Within HSE06, GaNF (space group C2/m) is found to have a computed E_gap of 3.81 eV. KHgNO3Cl2 (space group #194) was studied in r2SCAN, where its ΔH_f equals -0.94 eV atom⁻¹. MnFePtNi5 (space group #38) (+3% uniaxial strain parallel to [100]) was studied in r2SCAN, where its DOS within ~0.2 eV of E_F equals 0.459 states/eV per atom, its electron spin polarization in an energy window around E_F equals -38.00 % and its largest local magnetic moment (spin contribution) equals 3.698 μB. C2Cl4N3P (space group #63) ((001) biaxial strain, ε = +0.5%) was studied in M06-2X, where its computed E_gap equals 7.58 eV. Within HSE06, ferroelectric orthorhombic hafnium oxide (+3.38% [010]/[001] shear strain) is found to have a computed lowest direct band-gap energy E_dir of 6.338 eV, an E_strained − E_unstrained of 3.959 meV per atom and a shear stress σ_s of 3.372 GPa. When unstrained HfO2 (monoclinic, P21/c) is measured, the smallest direct gap is 5.61 eV (powder, 300 K, diffuse reflectance). Ta3TiW2Pt2 (space group #107) was studied in PBEsol+DMFT, where its maximum dynamically screened moment of a d shell in the paramagnetic state equals 0.113 μB, its maximum instantaneous local moment of a d shell equals 1.580 μB and its quasiparticle mass renormalisation equals 1.027. Mn2CoS2O4 (space group #8) was studied in rVV10, where its DOS within ~0.2 eV of E_F equals 0.419 states/eV per atom and its largest local magnetic moment (spin contribution) equals 2.596 μB. MgCdScN (space group Pm) (Pm order with 33% unlike pairs) was studied in HISS (remark: doubtful: it includes the strain energy of another functional's geometry), where its E − E(P2/m ordering) equals -8.878 meV per atom. NbAl8 (space group #139) was studied in optB86b-vdW, where its DOS within ~0.2 eV of E_F equals 0.597 states/eV per atom. BeHg3S2Se2 (space group #160) was studied in PBEsol, where its incompressibility equals 59 GPa. Ti5CN4 (space group R-3m) was studied in MACE-MPA-0 (machine-learned potential), where its cell volume per atom equals 9.7 Å^3/atom. Within optB86b-vdW, Ag2GeS3 (space group Cc) (-3% biaxial strain in the (001) plane) is found to have a computed lowest direct band-gap energy E_dir of 0.303 eV. In the lab, unstrained Ag2GeS3 (Cmc21) shows a smallest direct gap of 2.13 eV (powder, UV-vis diffuse reflectance).